crystal & symmetry & system & experimental value & functional & remark & theoretical bandgap energy [eV] \\
\hline
Ag2CdSiTe4 & I-4 & - & - & r2SCAN & - & 0.99 \\
Cs2SiF6 & Fm-3m & - & - & GW (G0W0 from r2SCAN) & - & 11.18 \\
LaCuSb2O7Cl & P4/mmm & at 6 GPa & - & PBEsol+DMFT & - & 0.27 \\
Al4Sb3Se & Cmmm & - & - & WC & - & 0.00 \\
β-stannous selenide & - & - & SnSe (Pnma): band gap 0.92 eV (single crystal, grown by chemical vapour transport) & r2SCAN+rVV10 & - & 0.29 \\
Sb2SnSr2 & Immm & at the lattice parameters of Sr2SnBi2 & - & r2SCAN & - & 0.00 \\
Ni4PdPtRu2 & Pmm2 & (010)-plane biaxial strain: +2% & - & r2SCAN & - & 0.00 \\
SSb4Se5 & C2/m & (001)-plane biaxial strain: -3.6% & - & HSE12s & - & 0.00 \\
A15 PtTi3 & - & applied [110]–[001] shear of +0.75% & unstrained PtTi3 (Pm-3n): band gap 0 eV (a metal, no gap) & r2SCAN & - & 0.00 \\
Mn2CoInN & P4/mmm & -1% biaxial strain in the (001) plane & - & HSE06 & - & 0.00 \\
Co3MoNb2 & R-3m & - & - & HSE06 & - & 0.00 \\
B-ditantalum pentoxide & - & (100)-plane biaxial strain: +1% & unstrained Ta2O5 (phase not stated): band gap 4.0 eV & HSE06 & - & 4.68 \\
Al3As2InSb2 & R3m & (0001)-plane biaxial strain: -1.5% & - & WC & - & 0.00 \\
BiNbO6Pb2 & R3 & - & - & HSE06 & - & 3.07 \\
BaCu2SiTe4 & I222 & - & - & rev-vdW-DF2 & doubtful: the gap is so narrow that the bands may be crossed or inverted & 0.02 \\
MoS4W & P-6m2 & - & MoS4W (alloy, P63/mmc): band gap 1.4 eV (photoluminescence at ambient conditions) & PBEsol0 & - & 2.01 \\